Simulation summary

PBEsol predicts that CrBaF6 (R-3m) ((0001) plane strained biaxially by -1%) has an atomic volume of 13 A^3/atom. When unstrained CrBaF6 (R-3m) is measured, the volume is 13.83 Å³/atom (diffraction).